TiReS₂Se₂ (P6̄m2, #187) (-2.25% equibiaxial strain in (0001), other strain components zero) was studied in PBE+D3(BJ), where its calculated band gap equals 0.00 eV.
Sn₃Bi₂ (Pn3̄m, #224) (+3% strain applied along the [111] axis) was studied in DFT-PBEsol, where its calculated band gap equals 0.00 eV.
Within LAK, hcp magnesium metal (P6₃/mmc, #194) is found to have a calculated band gap of 0.00 eV. In experiments on it, the band gap is 0 eV (hex, a metal, no gap).
Within r2SCAN+rVV10+SOC, Cs₂CuBiCl₆ (Fm3̄m, #225) (at p = 4 GPa) is found to have a calculated band gap of 0.70 eV.
In₂PN (P3m1, #156) was studied in DFT-PBE, where its calculated band gap equals 0.00 eV.
ZrTa4C5 (R-3m) (+0.8% uniaxial strain along [0001]) was studied in DFT (r2SCAN), where its calculated band gap equals 0.00 eV.
A sheet of ZrSn3S8 was studied in DFT-PBE, where its calculated band gap equals 0.75 eV.
Within AM05, η-Cu₂In is found to have a calculated band gap of 0.00 eV.
lead(II) bromide (Pnma, #62) (using the PbCl₂ cell parameters) was studied in hybrid DFT (HSE06), where its calculated band gap equals 3.86 eV.
ordered Ga₀.₈Al₀.₂N (I4̄m2, #119) (under biaxial strain of +0.75% in the (100) plane) was studied in DFT-PBE, where its calculated band gap equals 1.81 eV. Experimentally, Ga0.8Al0.2N (alloy, P63mc) has a band gap of 3.81 eV (film, photoluminescence peak).
Within hybrid DFT (HSE06), Al₃B₃N₅As (Amm2, #38) is found to have a calculated band gap of 0.00 eV.
Within PBE+D3, RbNaPb2Cl6 (P4/mmm) (at 3 GPa) is found to have a calculated band gap of 1.89 eV.
Within MS2, RuCo₃Ni₂ (Pmmm, #47) is found to have a calculated band gap of 0.00 eV.
Within HSE06@PBE, matlockite-type SrFCl is found to have a calculated band gap of 7.39 eV.
Na2S (P63/mmc) was studied in GW (G₀W₀@PBE), where its calculated band gap equals 3.08 eV.
Within hybrid DFT (HSE06), Cd₂HgS₂Se (P3m1, #156) is found to have a calculated band gap of 1.04 eV.